Simulation summary

At the SevenNet-0 (machine-learned potential) level, tetragonal ordered Dy2Sn0.5Si0.5S (space group I-4m2) shows a lowest ω_opt(Γ) (< 0 if imaginary) of 41.50 cm-1. According to r2SCAN, orthorhombic ordered W1.5Mo0.5Si (space group Fmm2) (-2% uniaxial strain parallel to [100]) has an electronic density of states near the Fermi level (within about 0.2 eV) of 0.577 states/eV per atom, a ΔE vs. the undeformed cell of 6.574 meV atom⁻¹ and a stress along the uniaxial loading direction (positive for tension) of -7.166 GPa. At the r2SCAN level, hexagonal Nb4Au3 (space group P6/mmm) shows an elastic tensor component C33 of 335.6 GPa, an elastic tensor component C44 of 77.90 GPa, a Poisson's ratio (Hill) of 0.339, a longitudinal wave velocity of the polycrystalline aggregate of 4.712 km s⁻¹, a polycrystalline shear wave velocity of 2.328 km s⁻¹ and an elastic Debye temperature θD of 297.8 K. According to DD-PBE0, monoclinic CdBH5 (space group C2/c) (biaxial ε∥ = -1.5%, (001) plane) has a computed smallest valence-to-conduction band gap at the same k-point of 4.316 eV. According to mBEEF, orthorhombic Ti2CoNiGe2 (space group Pmc2_1) has an E_form of -0.69 eV atom⁻¹. According to PBEsol+SOC, CuFeBr2I2 (space group C2) has a net spin moment of 0.00 μ_B/atom. At the PBEsol level, rhombohedral Ba2TlSbO6 (space group R-3) shows a harmonic mean of the directional hole effective masses of 1.761 m0. According to PBEsol, hexagonal V4Ni3 (space group P6/mmm) has an electronic density of states near the Fermi level (within about 0.2 eV) of 1.027 states/eV per atom, a G_VRH of 135.6 GPa, a Young's modulus E in the Hill approximation of 339.4 GPa, an elastic tensor component C11 of 442.5 GPa, an elastic tensor component C12 of 128.5 GPa and an elastic tensor component C13 of 121.1 GPa. At the r2SCAN level, Mg2TiPN4 (space group Fmm2) shows a net spin moment of 0.00 μ_B/atom. According to r2SCAN, rhombohedral WNbV2C3 (space group R3m) has an electronic density of states near the Fermi level (within about 0.2 eV) of 0.508 states/eV per atom. According to r2SCAN, monoclinic ordered GaTa0.25Nb0.75O4 (space group C2) (-1.2% uniaxial strain parallel to [001]) (remark: doubtful) has an electron band mass of 1.10 m0. According to PET-OMat-S (machine-learned potential), tetragonal V7Cu (space group I4/mmm) has a bulk modulus B of 167 GPa. At the PET-OMat-S (machine-learned potential) level, tetragonal Ti2MnIr2PdSn2 (space group P-4m2) shows a lowest ω_opt(Γ) (< 0 if imaginary) of 66.28 cm-1. According to LDA, tetragonal V7Rh (space group I4/mmm) (biaxial ε∥ = -1%, (001) plane) (remark: doubtful: the average over energy may be far from the value at the Fermi level itself, and can even change the other way) has an electronic density of states near the Fermi level (within about 0.2 eV) of 0.864 states/eV per atom. According to MACE-MPA-0 (machine-learned potential), cubic Cr2Ir (space group Fd-3m) has an E_form of -0.10 eV atom⁻¹. According to optB88-vdW, Cu2GaAlO4 (space group P-3m1) (-0.8% biaxial strain in the (0001) plane) has an electron band mass of 0.53 m0. At the PET-OMAD-S (machine-learned potential) level, monoclinic Ag3P11 (space group Cm) (under 3 GPa pressure) shows a cell volume per atom of 18.9 Å3/atom. In the lab, Ag3P11 (Cm) at ambient pressure shows a volume of 20.31 Å³/atom (diffraction). According to WC, cubic Rb2TaBr6 (space group Fm-3m) has an E_form of -1.59 eV atom⁻¹. At the HSE06 level, hexagonal manganese(II) telluride (space group P6_3/mmc) (biaxial ε∥ = +2%, (0001) plane) shows a maximum site-projected spin moment of 4.334 μB. In experiments on unstrained MnTe (NiAs type, P63/mmc), the ordered moment is 5 μB (for Mn). At the GAM level, rhombohedral MnCo3 (space group R-3m) shows an electronic density of states near the Fermi level (within about 0.4 eV) of 1.357 states/eV per atom, a spin polarisation near the Fermi level of -78.52 % and a maximum site-projected spin moment of 3.525 μB. In experiments on Co0.75Mn0.25 (alloy, Fm-3m), the ordered moment is 0.6 μB (for Co, average moment). At the rVV10 level, tetragonal ordered Sn0.5Ge0.5Se (space group P4/mmm) shows a bulk modulus B of 52 GPa. According to PET-MAD-S 1.6 (machine-learned potential), In2BSbAs2 (space group Imm2) (-0.5% uniaxial strain along [100]) has a ΔE vs. the undeformed cell of 0.208 meV atom⁻¹ and a stress along the uniaxial loading direction (positive for tension) of -0.384 GPa. According to r2SCAN, orthorhombic YGa (space group Cmcm) (+1% uniaxial strain parallel to [100]) has a unit-cell parameter a of 4.382 Å, a lattice parameter b of 10.83 Å, a unit-cell parameter c of 4.051 Å, a ρ of 5.484 g/cm³, an avg. NN distance rNN of 2.830 Å and a shortest Ga nearest-neighbour distance of 2.599 Å. Experimentally, YGa (Cmcm) has a = 4.302, b = 10.86, c = 4.073 Å (diffraction, on the paper's own axes). According to r2SCAN, Sr2Au3AlGe4 (space group P-4m2) (+0.8% uniaxial strain along [001]) has a computed electronic band gap of 0.00 eV. At the TM level, Pt (space group R-3m) shows a cell volume per atom of 15.1 Å3/atom. When Pt (Fm-3m) is measured, the volume is 15.08 Å³/atom (diffraction). At the r2SCAN level, tetragonal V3PdCu (space group I4mm) (biaxial ε∥ = +1.5%, (001) plane) shows an electronic density of states near the Fermi level (within about 0.2 eV) of 0.799 states/eV per atom, a ΔE vs. the undeformed cell of 4.231 meV atom⁻¹ and an average in-plane normal stress (+ tensile, − compressive) of 3.523 GPa. At the r2SCAN level, tetragonal Co4RuSi5 (space group P4/m) shows an electronic density of states near the Fermi level (within about 0.2 eV) of 0.611 states/eV per atom. At the r2SCAN level, CoNi2Cd (space group P4/mmm) shows a computed electronic band gap of 0.00 eV. At the MACE-MPA-0 (machine-learned potential) level, rhombohedral MgPb5Se6 (space group R32) shows a cell volume per atom of 35.0 Å3/atom. At the MEAM (force field) level, trigonal Mn2Ni5Co (space group P3m1) shows a cell volume per atom of 11.3 Å3/atom. According to HSE06, trigonal Ag3AlGa2S6 (space group P31c) (+2.4% uniaxial strain parallel to [11-20]) has a computed smallest valence-to-conduction band gap at the same k-point of 2.255 eV. At the LDA level, cubic PbIn2O4 (space group Fd-3m) shows a computed smallest valence-to-conduction band gap at the same k-point of 2.227 eV.